Computed values

InYAl2N4 (P3m1), O substituting for N (next to 3 In and 1 Y), under +3% of biaxial strain in the (0001) plane (on the ordered crystal's own axes), 6.25% O; HSE06 hybrid DFT; computed widest band gap in the vicinity of the Fermi level 1.866 eV; computed energy gap between occupied and unoccupied states 0.000 eV
MgSiO3 ilmenite, H_O center, substitution level 1/42; DSH; computed widest band gap in the vicinity of the Fermi level 4.995 eV; computed energy gap between occupied and unoccupied states 4.040 eV; net μ_spin per cell 1 μ_B; maximum local spin moment 0.171 μ_B [lab value: undoped MgSiO3 (enstatite, Pbca): band gap 8.8 eV (300 K, normal-incidence specular reflectance)]
BaSiP2O8 (C2/m), Ge substituting for Si, 1 in 4; vdW-DF2; computed widest band gap in the vicinity of the Fermi level 4.891 eV; computed energy gap between occupied and unoccupied states 4.891 eV
Sc2InN3 (Cmcm); rSCAN; computed widest band gap in the vicinity of the Fermi level 1.105 eV; computed energy gap between occupied and unoccupied states 1.105 eV
La3AuS6 (P-1, triclinic); r2SCAN0; computed widest band gap in the vicinity of the Fermi level 2.545 eV; computed energy gap between occupied and unoccupied states 2.545 eV
Zn2Sn2NAs3 (C2, monoclinic), Ge_As center (site 1 of 2), substitution level 1/12; HSE12; computed widest band gap in the vicinity of the Fermi level 0.316 eV; computed energy gap between occupied and unoccupied states 0.316 eV; net μ_spin per cell 1 μ_B; maximum local spin moment 0.270 μ_B
MgO8Cl2 (P21/c, monoclinic); r2SCAN+rVV10; computed widest band gap in the vicinity of the Fermi level 6.571 eV; computed energy gap between occupied and unoccupied states 6.571 eV
Zn2CrAl3O8 (R-3m, rhombohedral); DD-r2SCANH; computed widest band gap in the vicinity of the Fermi level 6.713 eV; computed energy gap between occupied and unoccupied states 6.713 eV; maximum local spin moment 2.633 μ_B
alpha-PbO2, Fe_Pb center, substitution level 1/8; HSE06 hybrid DFT (remark: doubtful: the moment doesn't fit the electron count, so bands are partly filled on this k-mesh); computed widest band gap in the vicinity of the Fermi level 0.390 eV; computed energy gap between occupied and unoccupied states 0.000 eV; net μ_spin per cell 2.25 μ_B; maximum local spin moment 2.112 μ_B [lab value: undoped PbO2 (β, P42/mnm): optical gap 1.7 eV]
Bi2In2Sb2Te9, Sn_Bi center in a sheet, substitution level 1/4; HSE06 hybrid DFT; computed widest band gap in the vicinity of the Fermi level 0.417 eV; computed energy gap between occupied and unoccupied states 0.000 eV
Ga3Al2As3Sb2 (Imm2); DD-r2SCANH; computed widest band gap in the vicinity of the Fermi level 1.144 eV; computed energy gap between occupied and unoccupied states 1.144 eV
Cd2HgSe3 (R3, rhombohedral), v_Cd⁰ center (site 2 of 2), calculated in a cell of 24 atoms; SCAN+rVV10 (remark: doubtful: the moment doesn't fit the electron count, so bands are partly filled on this k-mesh); computed widest band gap in the vicinity of the Fermi level 0.276 eV; computed energy gap between occupied and unoccupied states 0.000 eV
UPb2TeO8 (P21/c, monoclinic), v_O⁰ center (site 4 of 4), calculated in a cell of 24 atoms; mTASK; computed widest band gap in the vicinity of the Fermi level 2.076 eV; computed energy gap between occupied and unoccupied states 2.076 eV
MgCdZn4O6 (Pm), neutral O vacancy (site 5 of 6), 24-atom cell; HISS; computed widest band gap in the vicinity of the Fermi level 2.373 eV; computed energy gap between occupied and unoccupied states 2.373 eV
Rb11SrK4Zn8Ge8 (Cm, monoclinic); HSE06 hybrid DFT (remark: doubtful); computed widest band gap in the vicinity of the Fermi level 0.425 eV
TlCuHfS3 (Cmcm, orthorhombic), Zr_Hf center, substitution level 1/6; AM05; computed widest band gap in the vicinity of the Fermi level 0.755 eV; computed energy gap between occupied and unoccupied states 0.755 eV
HfS2, Cl_S center in a sheet, substitution level 1/24; DFT (PBEsol); computed widest band gap in the vicinity of the Fermi level 1.129 eV; computed energy gap between occupied and unoccupied states 0.000 eV
2H delafossite YCuO2; HISS; computed widest band gap in the vicinity of the Fermi level 4.515 eV; computed energy gap between occupied and unoccupied states 4.515 eV [lab value: YCuO2 (phase not stated): optical gap 3.5 eV]
Ac2SH4 (R-3m, rhombohedral), v_H⁰ center (11-fold site), calculated in a cell of 49 atoms; HSE06 hybrid DFT; computed widest band gap in the vicinity of the Fermi level 2.079 eV; computed energy gap between occupied and unoccupied states 1.078 eV; net μ_spin per cell 1 μ_B; maximum local spin moment 0.034 μ_B
ferroelectric LiTaO3, Te_Ta center, with 25% tellurium; r2SCAN+D3(BJ); computed widest band gap in the vicinity of the Fermi level 2.275 eV; computed energy gap between occupied and unoccupied states 0.024 eV [lab value: undoped LiTaO3 (R3c): band gap 4.71 eV (UV absorption edge)]
cubic RbCdF3; DD-RSH-CAM; computed widest band gap in the vicinity of the Fermi level 8.750 eV; computed energy gap between occupied and unoccupied states 8.750 eV
In2Si2O7 (C2/m, monoclinic), vanadium at the indium position, substitution level 1/6; HSE06 hybrid DFT; computed widest band gap in the vicinity of the Fermi level 3.427 eV; computed energy gap between occupied and unoccupied states 3.427 eV; net μ_spin per cell 2 μ_B; maximum local spin moment 1.689 μ_B
Au2SeCl2 (P-1, triclinic), Bi_Se center, with 16.7% bismuth; HSE06+D3(BJ); computed widest band gap in the vicinity of the Fermi level 0.471 eV; computed energy gap between occupied and unoccupied states 0.000 eV
Ti5Pt5Ge2Si3 (Imm2), neutral Ti vacancy (site 1 of 3), 30-atom cell; r2SCAN+rVV10+SOC; computed widest band gap in the vicinity of the Fermi level 0.477 eV; computed energy gap between occupied and unoccupied states 0.098 eV
ZrF4 (I41/amd, tetragonal), Hf_Zr center, substitution level 1/8; HSE06 hybrid DFT; computed widest band gap in the vicinity of the Fermi level 8.146 eV; computed energy gap between occupied and unoccupied states 8.146 eV
Mg3Cd3S2Se4 (Cm, monoclinic), S_Se⁰ center (site 2 of 4), calculated in a cell of 36 atoms; r2SCAN meta-GGA; computed widest band gap in the vicinity of the Fermi level 2.216 eV; computed energy gap between occupied and unoccupied states 2.216 eV
YAgS2 (P2/m, monoclinic), Cd_Ag center, substitution level 1/8; r2SCAN meta-GGA; computed widest band gap in the vicinity of the Fermi level 2.188 eV; computed energy gap between occupied and unoccupied states 0.000 eV
Rb3Mn2Br7 (I4/mmm, tetragonal); DD-r2SCANH (remark: not the ground state); computed widest band gap in the vicinity of the Fermi level 4.511 eV; computed energy gap between occupied and unoccupied states 4.511 eV; maximum local spin moment 4.627 μ_B
InGaSSe (C2/m, monoclinic), Pb_Ga center, substitution level 1/6; r2SCANh (remark: doubtful); computed widest band gap in the vicinity of the Fermi level 0.685 eV
ZrVO4 (C2/m, monoclinic); HSE06 hybrid DFT; computed widest band gap in the vicinity of the Fermi level 3.038 eV; computed energy gap between occupied and unoccupied states 3.038 eV; maximum local spin moment 0.792 μ_B
Zr2TiSn2Se10 (P3m1); HSE06+D3(BJ); computed widest band gap in the vicinity of the Fermi level 0.770 eV; computed energy gap between occupied and unoccupied states 0.770 eV
Cd3Zn3S4Se2 (P-4m2), neutral S vacancy (site 2 of 2), 24-atom cell; DFT (PBEsol); computed widest band gap in the vicinity of the Fermi level 1.075 eV; computed energy gap between occupied and unoccupied states 1.075 eV